Calculated properties

crystal; symmetry; case; theory; remark; result; measured
cubic Na2KP; Fm-3m; -; HSE12; -; calculated electronic band gap 2.00 eV; -
tetragonal Al4AgNi; P4/mmm; -; AM05; -; N(E) within ~0.2 eV of EF 0.363 states/eV per atom; -
rhombohedral Al2GaB2N5; R3m; -2.25% biaxial strain in the (0001) plane, other dimensions held; PBEsol; -; "nearest-neighbor distance averaged over all atoms 1.672 Å; shortest N–X distance (X in the first shell) 1.497 Å; maximum distance from N to its first-shell neighbors 1.916 Å"; -
monoclinic NiFBr; P2_1/m; -; r2SCAN+rVV10; -; total magnetic moment per atom 0.67 μB per atom; -
tetragonal InZrY2N; P4/mmm; -; SevenNet-0 (machine-learned potential); -; lowest optical phonon frequency at Γ (imaginary shown as negative) 54.77 cm^-1; -
trigonal PtRbO6I; P312; +1.6% biaxial strain in the (11-20) plane; HSE06; -; calculated min. direct gap 3.791 eV; -
tetragonal Sc2CuLiSe4; I-42m; -; SevenNet-0 (machine-learned potential); -; lowest optical phonon frequency at Γ (imaginary shown as negative) 44.77 cm^-1; -
trigonal AlGeP; P3m1; -; PBEsol0; -; mean atomic volume 21.0 A^3/atom; -
Co3Cu; P4/mmm; -; MS2; -; "N(E) within ~0.2 eV of EF 0.758 states/eV per atom; Fermi-surface average of vF 3.444 10⁵ m/s; spin polarization near EF -59.39 %; maximum local spin moment 1.736 Bohr magnetons"; -
In4AlGaP2As4; Cm; +0.75% biaxial strain in the (001) plane; r2SCAN; without LO-TO splitting; highest phonon wavenumber at q = 0 (without LO–TO splitting) 351 cm^-1; -
triclinic AlGaCdSe3Te; P1; on the lattice of CdInAlSe3Te; HSE06; -; calculated electronic band gap 2.35 eV; -
cubic Pt3NiSi8; Pm-3m; -; PET-OMAD-S (machine-learned potential); -; bulk elastic modulus 151 GPa; -
BaSrCa3Te5; Cm; -; MACE-MPA-0 (machine-learned potential); -; "G_Hill 21.78 GPa; aggregate Young's modulus Y (VRH) 53.79 GPa; frequency of the highest optical mode at Γ in the computed cell 166.5 cm^-1; enthalpy of mixing ΔH_mix from the C2/m end members BaCa4Te5 and BaSr4Te5 4.838 meV atom⁻¹; isotropic Poisson ratio (VRH) 0.235; vL (polycrystal) 3.729 km s⁻¹"; -
NbFe2; I4/mmm; -; r2SCAN; -; total magnetic moment per atom 1.24 μB per atom; -
cubic MnCo; Pm-3m; -; r2SCAN+rVV10; -; "N(E) within ~0.4 eV of EF 0.776 states/eV per atom; spin polarization near EF 68.48 %; maximum local spin moment 3.081 Bohr magnetons"; -
TlSiS3; P-31m; +1.5% biaxial strain in the (0001) plane, other dimensions held; LDA; doubtful: the gap is so narrow that the bands may be crossed or inverted; calculated electronic band gap 0.10 eV; -
trigonal TlSbTeO6; P312; -; PBEsol; -; "elastic stiffness coefficient c13 24.54 GPa; elastic stiffness coefficient c33 46.56 GPa; elastic stiffness coefficient c44 13.37 GPa; isotropic Poisson ratio (VRH) 0.309; vL (polycrystal) 3.862 km s⁻¹; vt (polycrystal) 2.029 km s⁻¹"; -
tetragonal GeSi7; P-4m2; -3% uniaxial strain along [001]; HSEsol; -; calculated min. direct gap 0.759 eV; -
cubic Ga2PdRu; Fm-3m; -; HSE06; -; mean atomic volume 13.8 A^3/atom; -
cubic AgZnScY; F-43m; -; vdW-DF3-opt1; -; "N(E) within ~0.2 eV of EF 0.948 states/eV per atom; Fermi-surface average of vF 3.281 10⁵ m/s"; -
tetragonal Ca3BN3; P4/mmm; -; PBEsol; without LO-TO splitting; highest phonon wavenumber at q = 0 (without LO–TO splitting) 1695 cm^-1; -
rhombohedral Ca2SSe; R-3m; +1.5% uniaxial strain along [0001]; MS-PBEl; -; "E_strained − E_unstrained 1.412 meV atom⁻¹; σ_uniaxial (tensile > 0) 1.184 GPa"; -
trigonal SnLiRbCl6; P312; +1.6% biaxial strain in the (0001) plane; PBEsol; -; mean atomic volume 30.0 A^3/atom; -
monoclinic AgSc2P2O; C2/m; -; r2SCAN; -; mean atomic volume 16.3 A^3/atom; -
cubic TiCo2Nb; Fm-3m; -; HSE06; -; bulk elastic modulus 167 GPa; -
orthorhombic VWHfN3; Imm2; -; HSE06; doubtful: a missing or small moment may come from starting with too little spin, or none; N(E) within ~0.2 eV of EF 0.334 states/eV per atom; -
tetragonal Mg5Se2Te3; I-4m2; +0.8% uniaxial strain along [001]; r2SCAN; -; "lowest optical phonon frequency at Γ (imaginary shown as negative) 42.17 cm^-1; mean clamped-ion dielectric constant 4.735; mean long-wavelength refractive index 2.176; birefringence (ne − no) 0.005"; -
tetragonal Zn2GeSiN4; I-4; -2% biaxial strain in the (001) plane; r2SCAN; -; "E_strained − E_unstrained 7.517 meV atom⁻¹; mean in-plane normal stress in the tension-positive convention -5.631 GPa"; -
AgZnAsSe4; I-4; -; r2SCAN+D3(BJ)-ATM; -; calculated min. direct gap 1.188 eV; -
orthorhombic Ag3PS4; Pmn2_1; -1% biaxial strain in the (100) plane; HISS; -; calculated min. direct gap 2.902 eV; unstrained Ag3PS4 (Pmn21): band gap = 2.43 eV (powder, diffuse reflectance)
cubic IrPS; P2_13; +3.6% uniaxial strain along [001]; GW (G0W0 from HSE06); -; calculated electronic band gap 2.51 eV; -
c-BN; -; +2.4% biaxial strain in the (110) plane; PBEsol; -; "E_strained − E_unstrained 20.34 meV atom⁻¹; mean in-plane normal stress in the tension-positive convention 22.35 GPa"; -